Calculated properties

HSE06+D3 predicts that monoclinic C₆H₆N₂O₄S (space group Cc, #9) (pressurized to 3 GPa) has a volume of 8.9 Å^3/atom. In the lab, C6H6N2O4S (Cc) at ambient pressure shows a volume of 10.65 Å³/atom (291 K, diffraction).
rVV10 gives monoclinic C₆Cl₂N₄S₂ (space group P2₁/c, #14) (pressurized to 2 GPa) a volume of 13.9 Å^3/atom. In experiments on C6Cl2N4S2 (P21/c) at ambient pressure, the volume is 15.53 Å³/atom (293 K, diffraction).
BEEF-vdW predicts that tetragonal TaTi (space group P4/nmm, #129) (biaxial ε∥ = +3%, (100) plane) has a volume of 18.1 Å^3/atom.
PBEsol gives tetragonal Ir₃Co (space group I4/mmm, #139) (+1% strain applied along the [001] axis) a volume of 13.2 Å^3/atom.